Computed values

* Mo1 S2, free-standing 2D crystal: MS2 calculated band gap 1.71 eV
* Ge7 Si1 (space group P3m1), -1.5% uniaxial strain along [11-20]: r2SCAN calculated band gap 0.33 eV
* zincblende AlP (space group F-43m): PBE0 calculated band gap 3.09 eV; vs experiment: band gap = 2.43 eV (zincblende, 300 K, indirect)
* B1 N4 Sc3 (space group P3m1): GW (G0W0@PBEsol) calculated band gap 2.86 eV
* Cs2 Nb1 O6 Ta1 (space group P4/mmm): r2SCAN calculated band gap 1.71 eV
* Hg1 O2 Zn1 (space group Cmmm), +2.4% uniaxial strain along [100]: PBE calculated band gap 0.00 eV
* GeSb2SeTe3, sheet: PBE0@PBE calculated band gap 1.50 eV
* Ag2 Al2 Sr1 (space group I4/mmm), on the lattice of SrAg2Sn2: PBEsol calculated band gap 0.00 eV
* Ge1 O8 Sn3 (space group Immm), +1.5% biaxial strain in the (100) plane: vdW-DF-C09 calculated band gap 0.60 eV
* α-PbO (space group P4/nmm), -1.5% biaxial strain in the (001) plane: GW (G0W0@PBE) calculated band gap 1.68 eV; vs experiment: unstrained PbO (tetragonal alpha-PbO, P4/nmm): band gap = 1.9 eV (optical measurement)
* Al2Cu (space group I4/mcm), at 9 GPa: revTPSS calculated band gap 0.00 eV; vs experiment: Al2Cu (Al2Cu type, I4/mcm) at ambient pressure: band gap = 0 eV (a metal, no gap)
* Pb2ZrTiO6 (space group P4mm): GW (G0W0@PBE) calculated band gap 3.57 eV